Simulation summary

With DFT-PBEsol, we obtain for KRbCdSnCl₆ [R3, no. 146] a mean atomic volume of 29 Å3/atom.

With DFT-PBEsol, we obtain for Cd5S4Se [Imm2] (remark: without LO-TO splitting) a highest-frequency Γ mode without LO–TO splitting of 290 cm^-1.

With vdW-DF-C09, we obtain for BaTiP₂S₈ [P3̄, no. 147] (under biaxial strain of +1.5% in the (0001) plane) a total energy per atom referenced to zero strain of 3.095 meV atom⁻¹ and an average in-plane stress (σxx + σyy)/2 (tensile > 0) of 1.531 GPa.

Calculations on In3GaAs2Sb2 [Cm] with SG4 yield a mean atomic volume of 30 Å3/atom.

With DFT-r2SCAN, we obtain for GaAl₃P₃Sb [P3m1, no. 156] (remark: doubtful: the gap is so narrow that the bands may be inverted) an electron effective mass of 0.18 m₀.

Calculations on Cs₂SrF₄ [I4/mmm, no. 139] (under an applied pressure of 1 GPa) with PET-MAD-S 1.6 (machine-learned potential) yield a lowest zone-centre optic mode frequency (negative when imaginary) of 42.40 cm^-1.

With SOGGA11-X, we obtain for Ba₂AgAs [R3m, no. 160] (constrained to the Ba₂AgP lattice) a calculated energy gap of 2.3 eV.

Calculations on NaGeAs [R3m, no. 160] with MS1 yield a mean atomic volume of 24 Å3/atom.

Calculations on Zr2CoSi2 [C2/m] (-3% uniaxial strain along [100]) with DFT-PBEsol (remark: without LO-TO splitting) yield a highest-frequency Γ mode without LO–TO splitting of 430 cm^-1.

With DFT-PBEsol, we obtain for GeSi₅ [C2/m, no. 12] a formation energy from the elements of 0.0 eV/atom.

With MACE-MPA-0 (machine-learned potential), we obtain for Ru3ZnSiGe [I4/mmm] a θD^el of 426.6 K.

Calculations on Li₂Be₂PAs [P4mm, no. 99] with DFT-PBEsol yield a B0 of 60 GPa.

With PBEsol+D3(BJ), we obtain for PbBe₂ZnSe₄ [Pm, no. 6] a calculated Eg^dir of 1.245 eV.

With DFT-HSE06, we obtain for PbMgS2 [R-3m] a cell parameter a of 3.925 Å, a lattice parameter c of 19.74 Å, a ρ_calc of 5.591 g/cm^3 and a mean distance to the closest neighbouring atom of 2.735 Å.

Calculations on Ti6Nb2MoNi3 [Cmmm] with PET-OMat-S (machine-learned potential) yield a formation energy from the elements of -0.2 eV/atom.

With DFT-r2SCAN, we obtain for NiGaAs [F4̄3m, no. 216] a formation energy from the elements of -0.3 eV/atom.

Calculations on Ni₃Cu₂ [R3̄m, no. 166] (under an applied pressure of 8 GPa) with PBEsol+DMFT yield a largest lasting magnetic moment of any d shell in the paramagnetic regime of 0.289 Bohr magnetons, a largest instantaneous d-shell moment m_inst of 1.024 Bohr magnetons and a quasiparticle mass enhancement of 2.056.

Calculations on aluminium arsenide (under biaxial strain of +1.5% in the (001) plane) with DFT-PBEsol yield a mean atomic volume of 23 Å3/atom. In the lab, unstrained AlAs (F-43m) shows a volume of 22.67 Å³/atom (diffraction).

With DFT-PBEsol, we obtain for Hf2Mn3Fe [R-3m] (+2% uniaxial strain along [0001]) a cell parameter a of 4.791 Å, a lattice parameter c of 12.35 Å, a ρ_calc of 11.72 g/cm^3, a mean distance to the closest neighbouring atom of 2.550 Å, a distance from manganese to the closest atom in its first coordination shell of 2.396 Å and a maximum first-shell Mn–neighbour separation r_max of 2.479 Å.

Calculations on barium gallate [P2₁, no. 4] with DFT-PBEsol yield a formation energy from the elements of -2.3 eV/atom.

Calculations on wurtzite cadmium(II) oxide with AM05 yield a calculated energy gap of 0.0 eV. When CdO (Fm-3m) is measured, the optical gap is 2.5 eV.

With rMS-RPBEl, we obtain for Pb₂MnO₃ [Immm, no. 71] (remark: not the ground state; doubtful: it includes the strain energy of another functional's geometry) a formation energy from the elements of -1.0 eV/atom.

With DFT-PBEsol, we obtain for Ga5As4P [Imm2] a mean atomic volume of 22 Å3/atom.

Calculations on Ag3CuAu2Sn2 [Amm2] with DFT-r2SCAN yield a calculated energy gap of 0.0 eV.

Calculations on barium triselenide [P4̄2₁m, no. 113] (under an applied pressure of 1 GPa) with DFT-r2SCAN yield a lowest zone-centre optic mode frequency (negative when imaginary) of 62.04 cm^-1, a lattice thermal conductivity at 300 K, averaged over x, y and z of 1.298 W/mK, an in-plane (⊥ c) lattice thermal conductivity at 300 K of 1.315 W/mK, a κL,c(300 K) of 1.264 W/mK and a mean phonon thermal conductivity κph at 300 K, excluding phonon-isotope scattering of 1.307 W/mK. Measurements on BaSe3 (P-421m) at ambient pressure find a thermal conductivity of 1.07 W/(m K) (polycrystal, 295 K, total thermal conductivity of a semiconductor).

With WC, we obtain for Ta₂Ti₃Mn [R3̄m, no. 166] an average DOS within approximately ±0.2 eV of the Fermi level of 0.857 states/eV per atom.

Calculations on SrRhAs [P6₃/mmc, no. 194] with PET-OMat-S (machine-learned potential) yield an elastic modulus C44 of 24.43 GPa, a Hill-averaged Poisson ratio of 0.331, a longitudinal acoustic velocity (polycrystalline average) of 4.046 km s⁻¹, a S-wave velocity of the polycrystalline material of 2.036 km s⁻¹ and a θD^el of 236.4 K.

Calculations on Mg₃STe₂ [Imm2, no. 44] with DFT-PBEsol yield a B0 of 42 GPa.

Calculations on Sr₂ScNbO₆ [C2/m, no. 12] with DFT-r2SCAN yield a static k value of 41.

With DFT-r2SCAN, we obtain for Rb₂SnTeO₆ [R3, no. 146] (remark: without LO-TO splitting) a highest-frequency Γ mode without LO–TO splitting of 668 cm^-1.

With GAM, we obtain for ZrCo₃B [Pm3̄m, no. 221] an average DOS within approximately ±0.2 eV of the Fermi level of 0.307 states/eV per atom, a G_Hill of 127.2 GPa, an E_Hill of 319.1 GPa, an elastic modulus C11 of 465.4 GPa, an elastic modulus C12 of 91.30 GPa and an elastic modulus C44 of 97.87 GPa.

Calculations on NaH₂I [P2₁/m, no. 11] with rVV10 (remark: without LO-TO splitting) yield a highest-frequency Γ mode without LO–TO splitting of 4273 cm^-1.